formula & space group & measured & method & remark & result \\
\hline
TlHgCl3 & Pnma, No. 62 & - & DFT (r2SCAN) & - & formation enthalpy -0.97 eV/atom \\
alpha-MnAs & P63/mmc, No. 194 & formation enthalpy = -0.299 eV/atom (NiAs type, 298 K) & B3LYP & - & formation enthalpy -0.37 eV/atom \\
L12 FeNi3 & Pm-3m & volume = 11.14 Å³/atom (diffraction) & DFT (r2SCAN) & - & atomic volume 10.8 Å³/atom \\
LiYbW2O8 & P2/c, No. 13 & - & r2SCANh & - & cell parameter a 4.952 Å; unit-cell edge length b 5.853 Å; unit cell dimension c 10.820 Å; unit cell parameter beta 114.71 degrees \\
Ca3Ga3TaSi2O14 & P321 & C33 = 225.1 GPa (impedance and pulse-echo), C44 = 39.02 GPa (4.2 K, ultrasonic pulse-echo), C66 = 40.6 GPa (impedance and pulse-echo) & optB86b-vdW & - & single-crystal elastic constant C33 218 GPa; single-crystal elastic constant C44 30.5 GPa; single-crystal elastic constant C66 38.6 GPa \\
B2 ZrCo & Pm-3m & a = 3.181 Å (diffraction) & rev-vdW-DF2 & - & cell parameter a 3.163 Å \\
infinite-layer LaNiO2 & - & - & r2SCAN0 & in its own antiferromagnetic order & net spin moment 0.00 μ_B/atom \\
half-Heusler ErPdBi & - & - & r2SCAN0 & - & atomic volume 24.0 Å³/atom \\
antifluorite Li2Te & - & formation enthalpy = -85 kcal/mol (298 K) & MACE-MPA-0 (a learned potential that was trained on PBE), at its own relaxed structure and not DFT's & - & formation enthalpy -1.05 eV/atom \\
D022 TiAl3 & - & a = 3.848, c = 8.596 Å & revTPSS & - & cell parameter a 3.820 Å; unit cell dimension c 8.557 Å \\
rock-salt SrO & Fm-3m, No. 225 & bulk modulus = 90.6 GPa (isothermal, powder XRD compression) & revPBE & - & bulk modulus B0 78 GPa \\
tetragonal Mn2Sb & P4/nmm & ordered moment = 2.1 μB (for Mn, site I, neutron diffraction) & BEEF-vdW & - & local spin moment on Mn 3.76 Bohr magnetons \\
CaI2 & P-3m1 & - & PBE0 & - & atomic volume 45.8 Å³/atom \\
PdGa & P213 & - & revPBE & - & sound velocity, longitudinal 4.41 km/s; shear sound velocity 2.26 km/s; θ_Debye 302 K \\
hexagonal close-packed Tl & - & shear modulus = 2.66 GPa, Young's modulus = 7.9 GPa (hcp, 298 K), Poisson's ratio = 0.45 (polycrystal, 295 K), C11 = 40.8 GPa (single crystal, 300 K), C12 = 35.4 GPa (single crystal, 300 K, ultrasonic pulse-echo), C13 = 29 GPa (single crystal, 300 K) & PBE+D3 & - & polycrystalline shear modulus G 7.64 GPa; isotropic Young's modulus 21.3 GPa; polycrystalline Poisson's ratio ν 0.392; single-crystal elastic constant C11 39.9 GPa; single-crystal elastic constant C12 30.2 GPa; single-crystal elastic constant C13 25.5 GPa \\
mullite-type Bi2Fe4O9 & - & - & BEEF-vdW & in its own antiferromagnetic order & net spin moment 0.00 μ_B/atom \\